When α-GeS (+3.6% [010]/[001] shear strain) is calculated with LDA, the calculated band gap is 0.86 eV. Experiment gives unstrained GeS (orthorhombic layered, Pnma) a band gap of 1.69 eV (80 K, optical absorption).
When Mn₆Mo₂NbSi₃ in C2/m is calculated with PBEsol, the calculated band gap is 0.00 eV.